[DFT-r2SCAN] dibarium trisilicate(101) surface (space group #4): surface formation energy = 0.99 J m-2
[PBE0] CaMgW₂O₈ (space group #14): mean atomic volume = 15.4 Å3/atom
[DFT-r2SCAN] AlGe₈ (space group #12), element: Al: γ (most stable face and termination) = 0.56 J m-2, WF of the most easily formed facet in its most stable termination = 3.57 eV, exposed Al fraction on the most stable surface (top view) = 45 %
[DFT-r2SCAN] LiAg₃F₂ (space group #164): density = 7.88 g/cm^3, decomposition energy (negative if stable) = 12 meV per atom, cohesive energy (E_coh) = 3.45 eV per atom, D(EF) = 0.10 per eV per atom
[r2SCANh] Ca₈Ni₁₅SiO₂₄(O₂)₈ (space group #6) (remark: the magnetic order is undecided): max. atomic moment = 1.62 μ_B, μ0M = 0.03 T, E(lowest non-FM order) − E(FM) = -15 meV per magnetic atom
[DFT-HSE06] Cu₃Hg₂Al₃Te₈ (space group #81): calculated electronic band gap = 1.40 eV
[DFT-r2SCAN] La₃InN₂(112̄1) surface (space group #194): surface formation energy = 0.71 J m-2
[r2SCAN+D4] BiSbSe₂S (space group #187), orbitals: Bi S Sb Se: S p-projected share of the lowest unoccupied states of the isolated monolayer = 0.00 %, Sb s contribution to the monolayer conduction band minimum = 1 %, Sb p-projected share of the lowest unoccupied states of the isolated monolayer = 42 %, Se s contribution to the monolayer conduction band minimum = 9 %, Se p-projected share of the lowest unoccupied states of the isolated monolayer = 8 %
[r2SCAN+rVV10] Zn₂Sn₂SbP₃(311̄) surface (space group #5) (remark: may be polar): surface formation energy = 0.86 J m-2
[DFT-r2SCAN] PbMg₂O₄(001) surface (space group #91): surface formation energy = 1.15 J m-2
[DFT-HSE06] magnesium fluoride (space group #164): calculated minimum vertical gap between the valence and conduction bands = 9.43 eV, density = 2.44 g/cm^3; vs measured: MgF2 (P42/mnm): band gap = 12.2 eV; MgF2 (sellaite, P42/mnm): density = 3.177 g/cm³ (X-ray)
[DFT-r2SCAN] PrCo₂Al (space group #51): mean atomic volume = 18.3 Å3/atom
[r2SCAN+U] NiAl₂GeO₆ (space group #164): heat of formation = -2.43 eV per atom
[DFT-r2SCAN] Na₂Zn₁₁S₁₂ (space group #115): calculated electronic band gap = 2.51 eV
[r2SCAN+U] Co₂Ga₄O₉ (space group #165): magnetic moment per atom = 0.00 Bohr magnetons per atom
[optB86b-vdW] gallium oxychloride (space group #29): magnetic moment per atom = 0.00 Bohr magnetons per atom
[DFT-r2SCAN] Mg₁₃Al₁₆ (space group #217): density = 2.23 g/cm^3, decomposition energy (negative if stable) = 45 meV per atom, cohesive energy (E_coh) = 2.72 eV per atom, D(EF) = 0.40 per eV per atom
[DFT-r2SCAN] RbAu₅ (space group #191): magnetic moment per atom = 0.00 Bohr magnetons per atom
[r2SCAN+rVV10] Sr₃GaSb₃(110) surface (space group #14): ionisation energy = 3.67 eV
[DFT-HSE06] SiN₂ (space group #205): calculated electronic band gap = 6.76 eV
[r2SCAN+U] CaMn₂O₄ (space group #174): calculated minimum vertical gap between the valence and conduction bands = 1.56 eV
[r2SCAN+U] Ba₂NiPtO₆ (space group #225): shear elastic modulus = 71 GPa, tensile modulus = 182 GPa
[DFT-r2SCAN] Zr2O (space group P-3m1), (01-13) surface: surface formation energy = 1.77 J m-2
[DFT-r2SCAN] NaRhSn (space group #129): mean atomic volume = 22.6 Å3/atom
[DFT-r2SCAN] Lu4Ge3 (space group I-43d): density = 9.63 g/cm^3, decomposition energy (negative if stable) = -18 meV per atom, cohesive energy (E_coh) = 5.06 eV per atom, D(EF) = 0.07 per eV per atom
[DFT-PBEsol] Ca₃Sc₄O₉ (space group #12): density = 3.86 g/cm^3, decomposition energy (negative if stable) = 27 meV per atom
[DFT-r2SCAN] UHf₂C₃(011̄3) surface (space group #164): electron work function = 3.13 eV
[DFT-r2SCAN] Fe2P-type Pt₂Ge (space group #189): mean atomic volume = 15.5 Å3/atom
[PBEsol ΔSCF, scaled to measurement] Li₂LaAlO₄ (space group #152): estimated lowest 4f→5d absorption energy of Ce³⁺ = 3.01 eV
[DFT-r2SCAN] YZr₃N₄(101̄0) surface (space group #186): surface formation energy = 1.75 J m-2
[DFT-r2SCAN] SnTe₃ (space group #129): density = 6.41 g/cm^3, decomposition energy (negative if stable) = 63 meV per atom, cohesive energy (E_coh) = 2.59 eV per atom, D(EF) = 0.46 per eV per atom
[DFT-r2SCAN] Mn3Co4Al (space group I4/mmm), (104) surface: electron work function = 4.26 eV